Calculated properties

- tetragonal Y2BiO2 in I4/mmm, No. 139: PET-OMAD-S (machine-learned potential) volume 20 Å³ per atom
- WS2 (tungsten disulphide), atomically thin sheet, +3% in-plane biaxial strain: LDA electron affinity 4.5 eV
- rhombohedral ScAl3O6 in R-3, No. 148: r2SCAN+D3(BJ) computed smallest direct gap 5.811 eV
- hexagonal Ga2BiBr in P-6m2, No. 187: optB88-vdW volume 32 Å³ per atom
- orthorhombic Pb2ZrGeO6 in Amm2, No. 38: GGA-PBEsol density 8.303 g/cm³, mean distance to the nearest neighbour 1.986 Å, lattice constant a 7.603 Å, lattice constant b 5.859 Å, lattice constant c 6.053 Å, mean distance from the Ge site to its 6 nearest neighbours 2.031 Å
- fluorite-type silicon dioxide: r²SCAN computed smallest direct gap 2.713 eV; vs experimental value: SiO2 (P42/mnm): optical gap 8.75 eV (single crystal, 290 K, optical absorption threshold)
- rhombohedral Sc7InN8 in R-3m, No. 166: revPBE (remark: doubtful: it includes the strain energy of another functional's geometry) formation energy -1.7 eV per atom
- orthorhombic HfZrGe2O8 in Pmmm, No. 47: GGA-PBE volume 12 Å³ per atom